1. Ag₂CuIn₂ [I4/mmm]: LAK density of states within about 0.2 eV of the Fermi energy 0.333 states/eV per atom
2. Cd₆Hg₂Se₅Te₃ [P3m1]: GAM computed VBM–CBM gap 0.00 eV
3. C8H7ClO2Ru [P-1], at 2 GPa: r2SCAN+rVV10 computed VBM–CBM gap 2.80 eV
4. Fe₃Cu₂ [P3̄m1]: MACE-MPA-0 (machine-learned potential) G_Hill 30.71 GPa, VRH Young's modulus 85.30 GPa, elastic stiffness constant C11 170.0 GPa, elastic stiffness constant C12 132.3 GPa, elastic stiffness constant C13 66.97 GPa, elastic stiffness constant C33 279.5 GPa
5. indium beta-alumina (InAl₁₁O₁₇), (101̄0) biaxial strain, ε = +1%: PET-OMat-S (machine-learned potential) volume 11.2 Å³/atom
6. HgCd₅S₂Te₄ [P3m1]: GGA-PBEsol E_form -0.36 eV atom⁻¹
7. LaFe₄Al₈ [I4/mmm], P = 5 GPa: PBEsol+DMFT largest long-lived d-shell local moment in the paramagnetic state 1.075 μB, largest equal-time local magnetic moment of any d shell 1.965 μB, quasiparticle mass renormalisation 2.720
8. ZrCoPtAl [F4̄3m]: MACE-MPA-0 (machine-learned potential) lowest optical phonon frequency at Γ (imaginary shown as negative) 90.29 cm-1
9. C₁₆H₁₁ClO [P1]: PBE0-1/3 computed VBM–CBM gap 4.33 eV
10. SrCa₃MgIn₃ [R3̄m], ordering with R3̄m symmetry, 25% of pairs unlike: SevenNet-0 (machine-learned potential) E_form -0.38 eV atom⁻¹
11. W₂Mo₂SSe₇ [P3m1]: GGA-PBEsol reciprocal of the direction-averaged inverse hole effective mass 1.137 m_e
12. HfZr₇C₄As [R3m]: MACE-MPA-0 (machine-learned potential) bulk modulus B 109 GPa
13. Mg₂Sc₂Pt₃ [R3̄m], +3% (0001) biaxial strain, out-of-plane dimension fixed: TPSS density of states within about 0.2 eV of the Fermi energy 0.580 states/eV per atom
14. LaNi₂Ge [Cmcm], (001) biaxial strain, ε = -0.8%: r²SCAN volume 17.8 Å³/atom
15. InAlSb2 [R3m], +2% biaxial strain in the (0001) plane: GW (G0W0 from PBE) computed min. direct gap 0.690 eV
16. CaRuO4 [I41/amd]: mBEEF net spin moment 0.00 Bohr magnetons per atom
17. IrCu₅ [R32], -2.25% (101̄0) biaxial strain, out-of-plane dimension fixed: HSE06 density of states within about 0.2 eV of the Fermi energy 0.288 states/eV per atom, strain-induced change in total energy 15.15 meV/atom, direction-averaged in-plane stress σip (positive for tension) -9.202 GPa
18. Al₂B₆P₂Sb₅As [Cm]: MS-B86bl computed VBM–CBM gap 0.00 eV
19. Hg₄STe₃ [P4̄3m], (001) biaxial strain, ε = -1.5%: GGA-PBEsol strain-induced change in total energy 1.706 meV/atom, direction-averaged in-plane stress σip (positive for tension) -0.590 GPa
20. Bi₂AlS₄I [C2/m]: AM05 computed VBM–CBM gap 1.31 eV
21. gamma TiAl: r²SCAN length of lattice vector a 2.810 Å, unit-cell parameter c 4.066 Å, ρ 3.871 g/cm3, nearest-neighbor distance averaged over all atoms 2.810 Å [measured: TiAl (tetragonal P4/mmm): a = 2.831, c = 4.067 Å (phase in multiphase Ta-doped Ti-Al alloy, XRD Rietveld refinement); TiAl (γ, P4/mmm): density = 3.83 g/cm³]
22. Na₂IrF₆ [P3̄1m], P = 10 GPa: HSE06 largest on-site spin moment 0.620 μB
23. Sn₄H₆Cl₁₀Si₄ [P1̄]: LDA (remark: doubtful) average electron effective mass 1.41 m_e
24. CuGaClBr₃ [P1]: PET-OMAD-S (machine-learned potential) (remark: without LO-TO splitting) maximum zone-center phonon frequency (no LO-TO splitting) 327 cm-1
25. wurtzite AlN, applied [112̄0]–[11̄00] shear of +1.12%: HSE06 nearest-neighbor distance averaged over all atoms 1.884 Å, shortest bond length from N to its first coordination sphere 1.884 Å, longest N bond length in the first coordination shell 1.898 Å
26. C14H14N4O6 [P-1], at 1.5 GPa: r2SCAN+D3(BJ) length of lattice vector a 3.485 Å, b-axis lattice constant 7.312 Å, unit-cell parameter c 12.25 Å, ρ 1.801 g/cm3, nearest-neighbor distance averaged over all atoms 1.133 Å, shortest bond length from H to its first coordination sphere 1.017 Å [measured: C14H14N4O6 (P-1): a = 3.671, b = 7.603, c = 12.478 Å (single crystal, 100 K, single-crystal X-ray diffraction, on the paper's own axes)]
27. fcc Ir [Fm3̄m]: rMS-RPBEl volume 14.0 Å³/atom [measured: volume = 14.15 Å³/atom (diffraction)]
28. Y₂Os₂CGe₂ [C2/m]: LDA (remark: doubtful: it includes the strain energy of another functional's geometry) E_form -0.62 eV atom⁻¹
29. Sr₄CaSnS₆ [C2/m]: HSE06 computed min. direct gap 3.151 eV, median optical transition energy 6.163 eV
30. Ag₂ZnSiSTe₃ [Cm]: r²SCAN reciprocal of the direction-averaged inverse hole effective mass 0.518 m_e
31. YAlO₃ [R3̄c]: r²SCAN G_Hill 125.8 GPa, VRH Young's modulus 315.3 GPa, Poisson's ratio (Hill) 0.253, longitudinal sound velocity vl (polycrystalline) 8.399 km/s, vt (polycrystal) 4.829 km/s, Debye temperature from elastic wave velocities 738.9 K [measured: YAlO3 (perovskite structure, Pnma): longitudinal speed of sound = 8.12 km/s (polycrystal), transverse speed of sound = 4.57 km/s (polycrystal)]
32. trirutile MgBi₂O₆, (001) biaxial strain, ε = +1%: HSE06 computed min. direct gap 1.009 eV, median optical transition energy 6.971 eV [measured: unstrained MgBi2O6 (trirutile, P42/mnm): band gap = 1.66 eV (powder, UV-Vis diffuse reflectance)]